First-principles data

Task: estimate the DFT (r2SCAN) result for MgLa2CrO6 in R-3, #148.
Answer: DOS within ~0.2 eV of E_F 0.519 states/eV per atom, near-E_F spin polarization 100 % and largest local magnetic moment (spin contribution) 2.053 Bohr magnetons

Task: estimate the DFT (PBE) result for thallium calcium chloride in Pm-3m, #221.
Answer: average volume per atom 31.4 A^3/atom

Task: estimate the DFT (PBEsol) result for Cd4HgTe5 in R3m, #160.
Answer: calculated VBM–CBM gap 0.19 eV
Experimentally, Cd4HgTe5 (alloy, F-43m) has a band gap of 1.05 eV (300 K, optical transmission).

Q: What does HSE06@PBE give for BaCaZr2O6 in P4/mmm (at 8 GPa)?
A: The calculated VBM–CBM gap is 5.18 eV.

Task: estimate the EAM (force field) result for NiCu7 in Cmmm, #65 (pressure: 16 GPa).
Answer: average volume per atom 10.6 A^3/atom

Q: What does Stillinger-Weber (force field) give for CdZn3S2Te2 in P-4m2, #115 (+0.8% isotropic strain within the (001) plane)?
A: The strain-induced change in total energy is 1.004 meV atom⁻¹ and the mean in-plane normal stress in the tension-positive convention is 0.788 GPa.

Task: estimate the MACE-MPA-0 (machine-learned potential) result for K2NiO2 in I4/mmm, #139.
Answer: average volume per atom 21.3 A^3/atom
Measurements on it find a volume of 20.06 Å³/atom (diffraction).

Task: estimate the PBE+D3(BJ) result for In4Te2SeS in P3m1, #156 (-0.75% isotropic strain within the (0001) plane).
Answer: average volume per atom 30.8 A^3/atom

Q: What does PET-OMat-S (machine-learned potential) give for TiIn3O6 in R3, #146?
A: The average volume per atom is 12.8 A^3/atom.

Task: estimate the DFT (PBEsol) result for SnGe2SiO8 in C2 (+3% biaxial strain in the (100) plane).
Answer: calculated VBM–CBM gap 2.91 eV

Task: estimate the DFT (PBE) result for SrTi2ZrO6 in R32, #155.
Answer: mass density 5.154 g/cm3, average nearest-neighbor distance 2.037 Å, a-axis length 5.572 Å, cell length c 13.32 Å and avg. NN distance at the Zr site (3 neighbors) 2.057 Å

Q: What does CHGNet 0.3.0 (machine-learned potential) give for Hg2SeTe in R3m, #160 (fixed Cd2SeTe cell) (remark: without LO-TO splitting)?
A: The top zone-centre optical mode is 112 cm^-1.